DFT results

- H2P2ZrO6 [P-3]: HSE06+D3 volume 13 Å³/atom; vs experimental value: H2P2ZrO6 (P-3m1): volume 12.89 Å³/atom (diffraction)
- ordered In<sub>0.2</sub>Ga<sub>0.8</sub>Sb [I-4]: MACE-MPA-0 (machine-learned potential) (remark: without LO-TO splitting) top optical phonon 198 cm-1
- Cu<sub>2</sub>SiSe<sub>3</sub> (010) [Imm2], film thickness 11.5 Å: DFT-LDA (remark: doubtful) work function 4.6 eV
- ordered Mg<sub>0.5</sub>Zn<sub>0.25</sub>Hg<sub>0.25</sub>Se [Cm]: MACE-MPA-0 (machine-learned potential) transverse speed of sound in a polycrystal 1.900 km/s, elastic Debye temperature 211.0 K
- CuLuSi (11-20) [P6<sub>3</sub>/mmc], film thickness 8.1 Å: HSE work function 3.8 eV
- β-lithium orthotantalate, Se<sub>O</sub> (site 4 of 4), sublattice concentration 1/16: HSE (remark: doubtful: it includes the strain energy of another functional's geometry) substitution energy 4.7 eV
- VNb<sub>2</sub>O<sub>6</sub> [C2/m]: LDA+U largest spin moment on one atom 2.647 μB
- Sr<sub>3</sub>GeO<sub>5</sub> [P-43m], Va<sub>Ge</sub><sup>0</sup>, 36-atom cell, chemical potentials of the pure elements: GGA-PBEsol defect formation energy 10.2 eV
- arsenic(III) oxide (As<sub>2</sub>O<sub>3</sub>) [C2], 2D form, 2-layer slab: HSE06+D3 mean distance to the nearest neighbour 1.774 Å, height between the outermost atoms 6.320 Å, mean spacing of the layers 4.696 Å
- ordered Sc<sub>0.5</sub>Al<sub>0.5</sub>N (110) [P4/nmm], film thickness 10.8 Å: HSEsol ionization energy 4.4 eV
- HfSi<sub>3</sub>O<sub>8</sub> [Immm]: GGA-PBEsol (remark: doubtful: the cell and its end members may not have kept one structure) energy of mixing from HfO2 and SiO2 in the P42/mnm structure 156.5 meV/atom
- Ba2NiF6 [P-3m1], (10-10) surface, 9.9 Å film: HSE12s largest spin moment on one atom 1.825 μB